{"compound": "UIClF", "space_group": "R3m", "method": "r²SCAN+rVV10 shifted to the HSE06 gap", "long-wavelength refractive index": 1.99, "ε_inf": 3.97, "real part of the complex refractive index at 589 nm": 2.07, "long-wavelength birefringence": 0.041, "birefringence at 589 nm": 0.083, "energy at which direct absorption first reaches 1 per micrometre [eV]": 2.74}
{"compound": "Ba2Ag3Au4In", "space_group": "P-4m2", "method": "r²SCAN", "In 5s PDOS per atom integrated over occupied states": 1.6, "DOS-weighted average of E − EF over occupied In 5s states [eV]": -5.29, "In 5p PDOS per atom integrated over occupied states": 2.5, "DOS-weighted average of E − EF over occupied In 5p states [eV]": -2.73}
{"compound": "Zn5Ga6", "space_group": "C2/m", "method": "r²SCAN", "dNN(Zn–Ga) [Å]": 2.54}
{"compound": "La4IrSeS2", "space_group": "P2/m", "method": "r²SCAN+rVV10", "calculated electronic band gap [eV]": 0.00}
{"compound": "Be3Mn4Si3O12Se", "space_group": "P-43n", "method": "r²SCAN+U", "ΔEf [eV/atom]": -2.68}
{"compound": "Mg(O2)F2", "space_group": "C2/m", "method": "r²SCAN+rVV10", "average atomic basin volume of magnesium from Bader analysis [Å3]": 4.6, "average atomic basin volume of oxygen from Bader analysis [Å3]": 14.8, "average atomic basin volume of fluorine from Bader analysis [Å3]": 15.5}
{"compound": "YSc3Te2", "space_group": "C2/m", "method": "r²SCAN+rVV10", "spin contribution to the total magnetic moment with SOC [μB per formula unit]": 1.12}
{"compound": "SiPF", "space_group": "P3m1", "method": "r²SCAN+rVV10 shifted to the HSE06 gap", "long-wavelength refractive index": 2.24, "ε_inf": 5.02, "real part of the complex refractive index at 589 nm": 2.35, "long-wavelength birefringence": 0.567, "birefringence at 589 nm": 0.671, "Abbe coefficient": 16}
{"compound": "Ca3Pd2P4", "space_group": "C2/m", "method": "r²SCAN", "optical reflectivity R at 450 nm [%]": 39, "optical reflectivity R at 550 nm [%]": 34, "optical reflectivity R at 633 nm [%]": 34, "optical reflectivity R at 650 nm [%]": 35}
{"compound": "CaSn2Sb2", "space_group": "R-3m", "method": "r²SCAN+rVV10", "Sn 5s PDOS per atom integrated over occupied states": 1.7, "DOS-weighted average of E − EF over occupied Sn 5s states [eV]": -7.34, "Sn 5p PDOS per atom integrated over occupied states": 2.3, "Sb 5s PDOS per atom integrated over occupied states": 1.7, "DOS-weighted average of E − EF over occupied Sb 5s states [eV]": -9.98, "Sb 5p PDOS per atom integrated over occupied states": 4.0}
{"compound": "CaMn2O4", "space_group": "I41/a", "method": "r²SCAN+U", "basal-plane hole effective mass [mₑ]": 2.3, "effective mass of holes in the c direction [mₑ]": 3.1}
{"compound": "CrMn2Ni9", "space_group": "P4/mmm", "method": "r²SCAN", "ρ × λ (worst axis) [×10⁻¹⁶ Ω m²]": 17.6, "current spin polarization [%]": 9}
{"compound": "ordered Cs0.5Na0.5SH", "space_group": "I4/m", "method": "r²SCAN", "electron effective mass [mₑ]": 0.41}
{"compound": "Hf4AuInN2", "space_group": "P-6m2", "method": "r²SCAN", "abs. cross section per particle volume (small sphere in water, 400–700 nm) [μm²/μm³]": 16, "abs. cross section per particle volume (small sphere in water, 700–1350 nm) [μm²/μm³]": 3.9}
{"compound": "CaBeF4", "space_group": "I4_1/amd", "method": "r²SCAN", "splitting of the top two valence bands [eV]": 0.02}
{"compound": "Y4AgSeS2", "space_group": "P2/m", "method": "r²SCAN", "optical reflectivity R at 450 nm [%]": 37, "optical reflectivity R at 550 nm [%]": 47, "optical reflectivity R at 633 nm [%]": 49, "optical reflectivity R at 650 nm [%]": 50}
{"compound": "GaAsO4", "space_group": "I-4", "method": "r²SCAN", "volume per atom [Å3/atom]": 16.2, "experimental value": "GaAsO4 (P3121): volume 13.63 Å³/atom (293 K, diffraction)"}
{"compound": "Hf2GeSb3", "space_group": "P-4m2", "method": "r²SCAN", "average atomic basin volume of hafnium from Bader analysis [Å3]": 15.2, "average atomic basin volume of germanium from Bader analysis [Å3]": 20.5, "average atomic basin volume of antimony from Bader analysis [Å3]": 27.6}
{"compound": "YHgTl", "space_group": "P-3m1", "method": "r²SCAN", "imaginary part of the interband dielectric function at 3 eV": 17, "imaginary part of the interband dielectric function at 5 eV": 5.5}
{"compound": "BaMg9In3", "space_group": "C2/m", "method": "r²SCAN", "remark": "metallic, and in good metals electrons carry most of the heat", "bulk/shear modulus ratio": 1.49, "longitudinal wave velocity [km/s]": 4.55, "transverse speed of sound [km/s]": 2.71, "Debye sound velocity vD [km/s]": 3.00, "T_Debye [K]": 305, "minimum lattice thermal conductivity κ_min [W/m·K]": 0.65}
{"compound": "CoRh2F11", "space_group": "Iba2", "method": "r²SCAN+U+rVV10", "density of states at the Fermi level [per eV per atom]": 0.57}
{"compound": "MgPtCuGa", "space_group": "F-43m", "method": "r²SCAN", "volume per atom [Å3/atom]": 14.5}
{"compound": "RhGa4Al", "space_group": "I4/mcm", "method": "r²SCAN", "⟨ε2^inter⟩ (800–2500 nm)": 34}
{"compound": "YMnW2O8", "space_group": "P1", "method": "r²SCAN+U", "elastic stiffness constant C45 [GPa]": 1.2, "elastic stiffness constant C46 [GPa]": -13.7, "elastic stiffness constant C56 [GPa]": -16.1}